Calculated properties

When unstrained SiO2 (phase not stated) is measured, the band gap is 9.0 eV (indirect). We ran PBEsol on SiO2 (Ama2) (-1% biaxial strain in the (100) plane) and found that its computed energy band gap is 5.70 eV. We ran LDA on Pt₃Se₄Te₂ (P3m1) (-1% equibiaxial strain in (0001)) and found that its computed energy band gap is 0.00 eV. When WNbS₃Te (P3m1) is calculated with PBE+D3(BJ) (remark: without LO-TO splitting), the highest optical phonon frequency at Γ is 419 cm^-1. When NbRuCuAl (Pmmm) (+1.6% equibiaxial strain in (001)) is calculated with r2SCAN, the computed energy band gap is 0.00 eV. We ran PBE on CaMgTa₂N₄ (I4̄m2) (-0.75% equibiaxial strain in (001)) and found that its near-Fermi-level density of states (DOS, window half-width ≈ 0.2 eV) is 0.272 states/eV per atom, its total energy per atom referenced to zero strain is 2.416 meV per atom and its mean in-plane stress σ∥ (positive = tensile) is -4.315 GPa. We ran MACE-MPA-0 (machine-learned potential) on WC-type chromium monocarbide (P6̄m2) (-2% equibiaxial strain in (0001)) and found that its total energy per atom referenced to zero strain is 14.63 meV per atom and its mean in-plane stress σ∥ (positive = tensile) is -15.77 GPa. When GeSiC (Imm2) is calculated with GFN1-xTB (tight binding), the computed energy band gap is 0.00 eV. We ran PBEsol on Mn₂Co₅Pt (P4/mmm) (remark: doubtful) and found that its lattice parameter c is 13.77 Å. We ran PBE on SiGe (R-3m) and found that its ΔHf is 0.02 eV per atom. When ordered Sn₀.₇₅Si₀.₂₅O₂ (P2/m) is calculated with optB86b-vdW (remark: doubtful: it includes the strain energy of another functional's geometry), the ΔHf is -2.06 eV per atom. When Cu₃AuBr₄ (I4/mmm) is calculated with PW91 (remark: doubtful), the near-Fermi-level density of states (DOS, window half-width ≈ 0.2 eV) is 0.207 states/eV per atom. When Ba2RuTaO6 (P4/mmm) is calculated with PBEsol, the elastic constant C13 is 87.71 GPa, the elastic constant C33 is 364.9 GPa, the elastic constant C44 is 86.58 GPa and the largest atomic spin magnetic moment is 0.531 μB. When HgPbO₃ (R32) is calculated with r2SCAN, the atomic volume is 14.6 Å³/atom. Experiment gives PtSi (Pnma) a volume of 14.95 Å³/atom (diffraction). When orthorhombic platinum silicide (Pnma) is calculated with PET-OMat-S (machine-learned potential), the atomic volume is 15.3 Å³/atom. We ran HSE06@PBE on a 2D sheet of ordered SnS₀.₅Se₁.₅ (remark: doubtful) and found that its electron affinity (EA) is 4.98 eV. In experiments on CsF (Fm-3m), the band gap is 9.8 eV (rock salt, mostly low-temperature values). When rock-salt CsF (Fm-3m) is calculated with PBEsol, the computed energy band gap is 5.41 eV. We ran PET-OMat-S (machine-learned potential) on HfSi5N8 (I-4) and found that its atomic volume is 10.7 Å³/atom. When Ba₂Cu₂CS (P6̄m2) is calculated with PBEsol, the atomic volume is 19.9 Å³/atom. We ran PET-OMat-S (machine-learned potential) on InGa₂BP₄ (P3m1) and found that its ΔHf is -0.11 eV per atom. When a 2D sheet of ZnH₂O₂ is calculated with r2SCAN, the electron affinity (EA) is 1.12 eV. When IrAg (Cmmm) is calculated with PBEsol, the near-Fermi-level density of states (DOS, window half-width ≈ 0.2 eV) is 1.023 states/eV per atom and the avg. Fermi velocity vF is 4.003 10⁵ m/s. When BaCa2Sb2 (P-3m1) (on the lattice of BaCa2Bi2) is calculated with PBE, the computed energy band gap is 1.23 eV. When Ga4P3As (Pm) is calculated with PET-MAD-S 1.6+D3(BJ) (machine-learned potential), the atomic volume is 20.5 Å³/atom. When NaGaBr₄ (sodium tetrabromogallate) (Cmcm) is calculated with PET-OMAD-S+D3(BJ) (machine-learned potential), the lowest ω_opt(Γ) (< 0 if imaginary) is 11.96 cm^-1.